According to Boltzmann equation in PET-MAD, on a structure that the potential relaxed and DFT didn't, orthorhombic Bi2GeO5 (Cmc21) (temperature: 300) has a directionally averaged lattice contribution to the thermal conductivity at room temperature (MLFF + BTE) of 1.45 W/mK, a κ_L along the highest-κ_L direction (BTE, MLIP, 300 K) of 1.89 W/mK, a lattice contribution to the thermal conductivity at room temperature, minimized over direction (Boltzmann equation, ML interatomic potential) of 1.08 W/mK, a κ_ph anisotropy ratio (max/min, 300 K, MLFF + BTE) of 1.74, a MLIP-BTE average κ_lat at room temperature with no isotope scattering of 1.46 W/mK and an average phonon linewidth as a percentage of frequency at room temperature from a BTE calculation with a machine learning potential (MLP) of 4.8 %.

Experiment gives SnTe (Fm-3m) a density of 6.48 g/cm³ and a cohesive energy of 2.94 eV per atom (heats of formation). At the r2SCAN+rVV10 level, rhombohedral tin(II) telluride (SnTe) (R3m) shows a D_calc of 6.40 g/cm³, a decomposition energy ΔE_d (compound minus competing phases) of -56 meV per atom and an atomisation energy per atom of 3.27 eV/atom.

At the an independent-particle absorption spectrum (r2SCAN+rVV10, shifted to HSE06's gap) level, tetragonal RbICl (I4/mmm) (gap: HSE06, wavelength: 589, thickness: 500) shows a calculated absorption onset relative to the band gap of 0.67 eV and a polarization-dependent absorption edge shift of 0.63 eV.

According to DFT (PBEsol), tetragonal Y2H5 (P4/mmm) has an Allen–Dynes logarithmic average frequency of 22.5 meV and a λ_ep⟨(ħω)²⟩ of 875 meV².

At the r2SCAN meta-GGA level, orthorhombic Sr3SnSeS3 (Pmn21) shows an electron band mass of 0.22 mₑ.

At the r2SCAN+D4 level, 1T-zirconium diselenide shows a conduction-band density of states effective mass of 1.75 mₑ, a minimum energy separation to the next conduction band for states near the CBM of 2.05 eV, a smallest principal value of the conduction-band effective mass tensor of 0.44 mₑ, an electron effective mass in the heaviest direction of 1.55 mₑ, an energy separation to the next conduction band at the CBM of 2.21 eV and a hole DOS mass of 2.59 mₑ.

Experimentally, Fe3Al (Fm-3m) has a formation enthalpy of -78 kJ/mol (assessed experimental data). At the r2SCAN meta-GGA level, L12 Fe3Al (Pm-3m) shows a formation enthalpy of -0.17 eV/atom.

According to r2SCAN meta-GGA, cubic Ba3Rh4Pb4 (I-43m) has a net magnetic moment μ of 0.00 μB/atom.